Simulation summary

With r²SCAN, we obtain for ordered Ga₀.₂₅Al₀.₇₅N (R3̄m) (under uniaxial strain of -1.5% in the [11̄00] direction) (remark: without LO-TO splitting) a highest optical phonon frequency at Γ of 848 cm⁻¹.

With PET-OMAD-S (machine-learned potential), we obtain for Sn2Hg4Se5Te (P3m1) a formation energy from the elements of -0.16 eV per atom.

Calculations on Cr₃Rb₃Se₅S (Cm) with LDA yield a max. atomic spin moment ms of 3.025 μB.

Calculations on face-centered cubic elemental silver (+1.5% isotropic strain within the (111) plane) with SCC-DFTB (tight binding) yield a computed E_gap of 0.00 eV. When unstrained Ag (Fm-3m) is measured, the band gap is 0 eV (a metal, no gap).

Calculations on calcium selenate (I4₁/amd) with mBEEF yield a formation energy from the elements of -1.92 eV per atom. In experiments on CaSeO4 (phase not stated), the formation enthalpy is -265.25 kcal/mol (298 K).

With HSE03, we obtain for Ni₂Gd₂Si₅Ge (Amm2) a computed E_gap of 0.00 eV.

Calculations on In₂PdHf (P4/mmm) with vdW-DF3-opt1 yield a cell volume per atom of 19.1 Å³/atom.

Calculations on BiBa₄Te₂I (I4/mmm) with r²SCAN (remark: doubtful) yield a static dielectric constant κ of 12.9.

With r²SCAN, we obtain for AuRh₃La₂ (R3̄m) an intrinsic resistivity at 300 K of 48.8 μΩ cm.

With r²SCAN, we obtain for LiSmS2 (R-3m) a DOS near EF (about ±0.2 eV) of 0.587 states/eV per atom, an average Fermi velocity of 0.752 10⁵ m/s, a spin polarization near EF of 99.99 % and a max. atomic spin moment ms of 5.139 μB.

Calculations on AlKSbH (R3m) with PET-MAD-S 1.6 (machine-learned potential) yield a formation energy from the elements of -0.45 eV per atom.

Calculations on ZnY₅ (P4/mmm) with SevenNet-0 (machine-learned potential) (remark: without LO-TO splitting) yield a highest optical phonon frequency at Γ of 121 cm⁻¹.

Calculations on Mg4LaY (F-43m) with PBEsol yield a cell volume per atom of 26.3 Å³/atom.

With rMS-RPBEl, we obtain for L10 AuCu (P4/mmm) (+1% uniaxial strain along [100]) a cell volume per atom of 14.4 Å³/atom. As measured, unstrained AuCu (P4/mmm) has a volume of 14.39 Å³/atom (diffraction).

Calculations on SnTiSSe3 (P3m1) with rVV10 yield a c33 of 36.71 GPa, a c44 of 9.11 GPa and a Poisson's ratio νH in the Hill approximation of 0.272.

With PBEsol+D3(BJ), we obtain for Cu₂RbCs₃P₂ (Pm) a cell volume per atom of 28.1 Å³/atom.

With r²SCAN, we obtain for Ga₃Zn₃V (R3̄m) a lattice parameter a of 5.284 Å, a unit-cell parameter c of 13.50 Å, a mass density of 6.963 g/cm^3 and an average nearest-neighbor distance ⟨dNN⟩ of 2.642 Å.

Calculations on stannite copper zinc tin sulfide with AK13 yield a computed minimum direct band gap of 0.679 eV.

With HISS, we obtain for Zn₂Cd₆SSe₇ (P3m1) a CBM effective mass of 0.14 m0.

With r2SCAN0, we obtain for HgAg₂GeS₃Te (Cm) (-1.5% isotropic strain within the (001) plane) a cell volume per atom of 24.6 Å³/atom.

With PBEsol, we obtain for NaAlSnTe3Se (P1) a static dielectric constant κ of 10.6.

Calculations on Ra₂Rb₂S₂O (Cm) with r²SCAN (remark: doubtful) yield a hole effective mass (harmonic mean over directions) of 1.294 m0.

With r²SCAN, we obtain for W3V (P4/mmm) an average Fermi velocity of 7.176 10⁵ m/s, a G_VRH of 129.2 GPa, a Young's modulus (Voigt–Reuss–Hill average) of 337.6 GPa, a c11 of 453.0 GPa, a c12 of 226.1 GPa and a c13 of 192.8 GPa.

Calculations on TaAsO₅ (P4/nmm) (under uniaxial strain of -2.4% in the [110] direction) with r²SCAN yield a lowest zone-center optical phonon frequency (negative if imaginary) of -92.63 cm⁻¹, a mean high-frequency relative permittivity of 3.928 and a polarization-averaged long-wavelength refractive index of 1.982.

With HSE06, we obtain for Zr2HfN (Immm) (on the lattice of Zr2TiN) a DOS near EF (about ±0.2 eV) of 0.375 states/eV per atom and an average Fermi velocity of 4.970 10⁵ m/s.

Calculations on Ru3Si (Fm-3m) with AM05 yield a magnetic moment of 0.37 μB per atom.

Calculations on Sn₂Cd₃Se₂Te₃ (R3m) with PBEsol yield a lowest zone-center optical phonon frequency (negative if imaginary) of 35.51 cm⁻¹.

With r2SCAN+rVV10, we obtain for Ca₂P (R3̄m) a cell volume per atom of 34.6 Å³/atom.

Calculations on Al₅PtTi (P4/mmm) with r²SCAN yield a cell volume per atom of 16.3 Å³/atom.

Calculations on Ga₃PAs₂ (I4̄m2) (-1.2% isotropic strain within the (001) plane) with HSE06 yield a computed minimum direct band gap of 1.886 eV.

With PET-OMAD-S (machine-learned potential), we obtain for CuSbTe2 (Pnma) (remark: without LO-TO splitting) a highest optical phonon frequency at Γ of 191 cm⁻¹.

With PBEsol on HSE06 bands with spin–orbit coupling, we obtain for ordered Sn₀.₁₂₅Ge₀.₂₅Si₀.₆₂₅ (P4̄2m) (under uniaxial strain of +2% in the [001] direction) a μp at 300 K (isotropic average) of 2672 cm² V⁻¹ s⁻¹, a hole mobility along the stress direction at 300 K of 2149 cm² V⁻¹ s⁻¹ and an average μh normal to the stress axis at 300 K of 2934 cm² V⁻¹ s⁻¹.